WNbSeTe₃ (P3m1) by SCAN+rVV10 -> average volume per atom 24.7 Å3/atom
Sn₃Si₂ (R3̄m) by GFN1-xTB (tight binding) -> average volume per atom 28.6 Å3/atom
Ga4NbO8 (C2/m) by SevenNet-0 (machine-learned potential) -> average volume per atom 12.0 Å3/atom
Ag₃CuSe₂ (Ibam) by PET-OMAD-S (machine-learned potential) (remark: doubtful: it relaxed to a cell whose proportions differ from the given one's by over 8%) -> average volume per atom 18.5 Å3/atom
In5AsSb4 (I-4) by LDA -> average volume per atom 32.7 Å3/atom
Zr₂Co₃Ni (R3̄m), +0.75% (101̄0) biaxial strain by EAM (force field) -> average volume per atom 13.9 Å3/atom
ZrAuGa (P-6m2) by OFR2 -> average volume per atom 18.1 Å3/atom
TaNb₅P₆ (Amm2), -2% (100) biaxial strain by PET-MAD-S 1.6 (machine-learned potential) -> average volume per atom 15.5 Å3/atom
CrSn₂ (P6₂22) by PET-OMat-S (machine-learned potential) -> average volume per atom 22.3 Å3/atom; vs experimental value: CrSn2 (Fddd): volume 19.68 Å³/atom (diffraction)
SrAuAl (Pnma) by PBEsol -> average volume per atom 23.0 Å3/atom
Nb₂MnIr₂NiAl₂ (P4̄m2) by PBEsol -> average volume per atom 14.0 Å3/atom
Co4Ag3 (R-3m), +1.5% uniaxial strain along [11-20] by EAM (force field) -> average volume per atom 13.9 Å3/atom
Co₅Al₄Pb (P4/mmm) by HISS (remark: doubtful) -> average volume per atom 14.4 Å3/atom
TiPtGe₂ (Pmc2₁), -1.5% [010] uniaxial strain by PBEsol -> average volume per atom 16.3 Å3/atom
NaBaZnSb (F4̄3m) by PET-OMat-S+D3(BJ) (machine-learned potential) -> average volume per atom 30.4 Å3/atom
Hf₅ZrGa₂O₂ (Amm2) by r²SCAN -> average volume per atom 16.3 Å3/atom
Mn₄C₂PSe (P6̄m2) by HSE06 (remark: doubtful) -> average volume per atom 13.5 Å3/atom
CsCdIrCl6 (P312) by r²SCAN -> average volume per atom 32.0 Å3/atom
K₂ZnSnSe₄ (I4̄2m) by HSE06 -> average volume per atom 28.0 Å3/atom
θ-Al₂Cu by PBEsol -> average volume per atom 14.4 Å3/atom; vs experimental value: volume 14.96 Å³/atom (diffraction)
Ga2AlP3 (Cm), at 3 GPa by CHGNet 0.3.0 (machine-learned potential) -> average volume per atom 20.1 Å3/atom
Ga₇AlSe₅S₃ (P3m1), +2.25% (0001) biaxial strain by PET-MAD-S 1.6+D3(BJ) (machine-learned potential) -> average volume per atom 24.1 Å3/atom
La₂Pt (Pnma) by r²SCAN -> average volume per atom 28.9 Å3/atom
InScS₂ (P2) by PBEsol -> average volume per atom 21.6 Å3/atom
MnFe₃Pd₃Ni (Pmm2), under 4 GPa by PET-OMat-S (machine-learned potential) -> average volume per atom 12.7 Å3/atom
ScNiGa5 (P4/mmm) by PBEsol -> average volume per atom 15.7 Å3/atom
quaternary Heusler CrFeCoGe, -1.6% (001) biaxial strain by r2SCAN+rVV10 -> average volume per atom 11.2 Å3/atom
Cd₂SSe (P3m1) by PBEsol -> average volume per atom 26.5 Å3/atom
MnNi₅Ga₆ (Immm), +1% (001) biaxial strain by HSE06 (remark: not the ground state; doubtful: it relaxed to a cell whose proportions differ from the given one's by over 8%) -> average volume per atom 12.7 Å3/atom
La₄RuAg₂ (C2/m), under 6 GPa by PET-MAD-S 1.6 (machine-learned potential) -> average volume per atom 24.0 Å3/atom
Sn₂PtS₆ (C2/m), -1% (001) biaxial strain by optPBE-vdW -> average volume per atom 22.6 Å3/atom
TiNiCu₄Al₂ (Pmmm), +1% (010) biaxial strain by r²SCAN -> average volume per atom 12.8 Å3/atom